Calculated properties

Al10Si2O19 (space group Pm) by r2SCAN meta-GGA -> volume 11.2 Å³/atom
Zn9C8H12Cl18 (space group C2) by r2SCAN meta-GGA -> volume 18.8 Å³/atom
Mg2Al (space group Fddd) by r2SCAN meta-GGA -> volume 21.2 Å³/atom
Y2Zr11C12 (space group P-3) by r2SCAN meta-GGA -> volume 14.1 Å³/atom
Mo3Ge2N2 (space group P-6m2) by r2SCAN meta-GGA -> volume 12.7 Å³/atom
Zr4O5N2 (space group Amm2) by r2SCAN meta-GGA -> volume 14.3 Å³/atom
In5RhTe3O18 (space group C2) by r2SCAN+rVV10 -> volume 12.0 Å³/atom
CuSO4 (space group P-1) by r2SCAN+U+rVV10 -> volume 11.8 Å³/atom; vs observed: CuSO4 (Pnma): volume = 11.36 Å³/atom (diffraction)
W4PtC3 (space group P-6m2) by r2SCAN meta-GGA -> volume 11.7 Å³/atom
Bi3CuGe5MoO18 (space group P1) by r2SCANh -> volume 16.0 Å³/atom
PbCd2S3 (space group P-3m1) by r2SCAN meta-GGA -> volume 22.2 Å³/atom
Hf3Ta2C5 (space group R-3m) by r2SCAN meta-GGA -> volume 11.9 Å³/atom
Ba5LaTh25P32 (space group P2/m) by r2SCAN meta-GGA -> volume 27.1 Å³/atom
HfInB (space group P-3m1) by r2SCAN meta-GGA -> volume 16.3 Å³/atom
Cd2PoSe (space group I-42d) by HSE06 hybrid DFT -> volume 33.5 Å³/atom
Mg2ZnO3 (space group P4/mmm) by HSE06 hybrid DFT -> volume 9.4 Å³/atom
CrVO4-type InPO4 (space group Cmcm) by HSE06 hybrid DFT -> volume 12.3 Å³/atom; vs observed: volume = 11.75 Å³/atom (diffraction)
Ca2Al2SiO7 (space group Cc) by r2SCAN meta-GGA -> volume 12.8 Å³/atom; vs observed: Ca2Al2SiO7 (P-421m): volume = 12.57 Å³/atom (diffraction)
Sn2Ge7Si6 (space group C222_1) by r2SCAN+rVV10 -> volume 23.2 Å³/atom
ThTcGaH2 (space group P6_3/mmc) by r2SCAN meta-GGA -> volume 14.0 Å³/atom
Ti4Ir2N3 (space group R-3m) by r2SCAN meta-GGA -> volume 11.6 Å³/atom
Y2Pb3O2 (space group I4/mmm) by r2SCAN meta-GGA -> volume 22.1 Å³/atom
Ti2PTe2 (space group P6_3/mmc) by r2SCAN+rVV10 -> volume 22.2 Å³/atom
KAlOS (space group Cmce) by r2SCAN meta-GGA -> volume 21.5 Å³/atom
NaAgSnTe2 (space group Pnma) by r2SCAN+rVV10 -> volume 28.8 Å³/atom
Nb2Ga2GeSi (space group Pm) by r2SCAN meta-GGA -> volume 15.8 Å³/atom
MoOsB4 (space group Pmm2) by r2SCAN meta-GGA -> volume 9.2 Å³/atom
C15 CaIr2 (space group Fd-3m) by r2SCAN meta-GGA -> volume 17.8 Å³/atom
KSc3Te4 (space group P-3m1) by r2SCAN+rVV10 -> volume 28.8 Å³/atom
In2TeSe2 (space group R-3m) by HSE06+D3 -> volume 25.7 Å³/atom
TlLaSe2 (space group P63/mmc) by r2SCAN meta-GGA -> volume 32.5 Å³/atom
HfCo4Si2 (space group P4_2/mnm) by r2SCAN meta-GGA -> volume 12.4 Å³/atom